DFT results

Compound, Symmetry, Case, Functional, Remark, Result, measured
WMo₂Si₆, #21, -, GGA-PBEsol, without LO-TO splitting, top zone-centre optical mode 422 cm⁻¹, -
MgZnO₂, #166, -, PBE+D3(BJ), -, cell volume per atom 9.7 Å^3/atom, -
GeScSb₃S₇, #156, "-3% uniaxial strain along [0001], other dimensions held", r2SCAN+rVV10, -, theoretical band gap Eg 0.65 eV, -
cubic Laves phase LaPt₂, -, -, GGA-PBE, -, VRH Poisson's ratio 0.309; longitudinal sound speed in the polycrystalline material 4.091 km s⁻¹; S-wave velocity of the polycrystalline material 2.150 km s⁻¹; Debye temperature (elastic) 263.1 K, Debye temperature = 236 K
ZrSSe, #156, -, PBE+D3(BJ), -, B0 39 GPa, -
TaReS3Se, P3m1, -, PBE+D3(BJ), -, E_f -0.73 eV/atom, -
Ge₃Se₂Te, #71, -, GGA-PBEsol, -, calculated density 6.079 g cm⁻³; ⟨dNN⟩ 2.800 Å; unit cell dimension a 4.015 Å; cell length b 5.697 Å; unit cell dimension c 12.03 Å; average distance from the Ge site to its 6 nearest neighbors 2.842 Å, -
GaP, P63/mmc, -, GFN1-xTB (tight binding), doubtful: it relaxed to a cell whose proportions differ from the given one's by over 8%, minimum optical phonon frequency ω_min at the Γ point (imaginary modes negative) -92.17 cm⁻¹, -
MnP-type tungsten phosphide, #62, +1% uniaxial strain along [100], GGA-PBE, -, theoretical band gap Eg 0.00 eV, "unstrained WP (Pnma): band gap = 0 eV (a metal, no gap)"
SnGeN₂, #122, -, PET-MAD-S 1.6 (machine-learned potential), without LO-TO splitting, top zone-centre optical mode 803 cm⁻¹, -
rutile hafnium oxide, -, +2% uniaxial strain along [110], GGA-PBE, -, electron band mass 0.72 mₑ, -
MgNiZn₈O₁₀, #8, -, r²SCAN, -, largest on-site spin moment 1.700 Bohr magnetons, -
hcp Mg, P63/mmc, +1.5% biaxial strain in the (10-10) plane, GGA-PBE, without LO-TO splitting, top zone-centre optical mode 232 cm⁻¹, "unstrained Mg (hcp, P63/mmc): highest zone-centre phonon = 7.23 THz, or 241 cm⁻¹ (290 K, Γ3+ mode, from force-constant fit to measured phonon data)"
Ge₂InScTe₅, #164, -, LDA, -, E_f -0.45 eV/atom, -
YScN₂, #12, "+3% biaxial strain in the (001) plane, other dimensions held", GGA-PBEsol, -, ⟨dNN⟩ 2.296 Å; minimum first-shell coordination distance d_min of N 2.248 Å; d_max from N to its first coordination shell 2.464 Å, -
YGaN₂, #115, -, LDA, -, theoretical minimum direct band gap 1.757 eV, -
In₃GaSe₄, #156, "-3% biaxial strain in the (0001) plane, other dimensions held", PBE+D3(BJ), -, ⟨dNN⟩ 2.587 Å; minimum first-shell coordination distance d_min of In 2.610 Å; d_max from In to its first coordination shell 2.770 Å, -
chromium germanium telluride, -, "2D sheet, -2.4% biaxial strain in its plane", GGA-PBEsol, "doubtful: the k-mesh, or the interpolation on it, may be too coarse", largest on-site spin moment 2.904 Bohr magnetons; E_strain 9.985 meV per atom; mean in-plane stress (σxx + σyy)/2 (negative in compression) -1.354 N/m, -
ZrTiSi₂, #31, "+2.4% biaxial strain in the (001) plane, other dimensions held", GGA-PBE, -, ⟨dNN⟩ 2.586 Å; minimum first-shell coordination distance d_min of Si 2.488 Å; d_max from Si to its first coordination shell 2.984 Å, -
Bi₂Te₂Se, #166, -4.5% biaxial strain in the (0001) plane, GW (G₀W₀@PBEsol), -, theoretical band gap Eg 0.38 eV, "unstrained Bi2Te2Se (kawazulite, rhombohedral tetradymite-type, R-3m): band gap = 0.3 eV (single crystal, 295 K, infrared reflectance with Kramers-Kronig analysis)"
InAl2AsSb2, Cm, -, MACE-MPA-0 (machine-learned potential), -, polycrystalline shear modulus in the Voigt-Reuss-Hill approximation 22.63 GPa; VRH Young's modulus 58.98 GPa; VRH Poisson's ratio 0.303; calculated Vickers hardness (empirical relation) 3.417 GPa; longitudinal sound speed in the polycrystalline material 4.175 km s⁻¹; S-wave velocity of the polycrystalline material 2.219 km s⁻¹, -
RuAl2, I4/mmm, +1% biaxial strain in the (001) plane, GGA-PBE, -, E_strain 2.652 meV per atom; avg. in-plane stress (+ = tension) 3.051 GPa, -
rhombohedral barium titanate, #160, -, GGA-PBE, -, minimum optical phonon frequency ω_min at the Γ point (imaginary modes negative) 157.3 cm⁻¹; mean clamped-ion dielectric constant 5.515; polarization-averaged long-wavelength refractive index 2.348; refractive index difference ne − no -0.146, "BaTiO3 (P4mm): electronic permittivity = 5.76 (square of refractive index), size of the birefringence = 0.064 (single crystal, at 600 nm); BaTiO3 (cubic): refractive index = 2.42 (single crystal, above 130 C)"
trigonal selenium, #154, -, PBE+D3(BJ), -, unit cell dimension a 4.059 Å; unit cell dimension c 5.136 Å; calculated density 5.367 g cm⁻³; ⟨dNN⟩ 2.445 Å; minimum first-shell coordination distance d_min of Se 2.445 Å; d_max from Se to its first coordination shell 2.445 Å, "a = 4.366, c = 4.954 Å (hexagonal A8), density = 4.8 g/cm³ (hexagonal-rhombohedral, gray)"
Ba3Sn2O7, I4/mmm, -, rigid-ion Morse (force field), -, polycrystalline shear modulus in the Voigt-Reuss-Hill approximation 58.53 GPa; VRH Young's modulus 150.6 GPa; c11 216.0 GPa; c12 73.08 GPa; c13 68.53 GPa; c33 204.6 GPa, -
Pt2SnSi, Pmn21, -2% biaxial strain in the (001) plane, GGA-PBE, -, density of electronic states g(E) within roughly 0.2 eV on either side of the Fermi level 0.270 states/eV per atom, -
delta′-dititanium nitride, #141, +2% biaxial strain in the (100) plane, GGA-PBEsol, -, cell volume per atom 12.7 Å^3/atom, unstrained Ti2N (I41/amd): volume = 12.58 Å³/atom (diffraction)
ZrMo₂ReS₈, #156, -, GFN1-xTB (tight binding), doubtful: it relaxed to a cell whose proportions differ from the given one's by over 8%, theoretical band gap Eg 0.00 eV, -
Nb₂AsP, #8, "-4.5% uniaxial strain along [100], other dimensions held", r²SCAN, -, ⟨dNN⟩ 2.518 Å; minimum first-shell coordination distance d_min of Nb 2.464 Å; d_max from Nb to its first coordination shell 2.607 Å, -
TiMoN₂, #174, +1% uniaxial strain along [11-20], r²SCAN, -, average lateral strain -0.294 %, -
Ga3AlN2As2, P3m1, -, r2SCAN+D3(BJ), -, density of electronic states g(E) within roughly 0.2 eV on either side of the Fermi level 0.124 states/eV per atom, -
SnNiPF, #123, at 8 GPa, GGA-PBE, -, unit cell dimension a 3.756 Å; unit cell dimension c 4.434 Å; calculated density 6.035 g cm⁻³; ⟨dNN⟩ 2.217 Å; minimum first-shell coordination distance d_min of Sn 2.217 Å; d_max from Sn to its first coordination shell 2.217 Å, -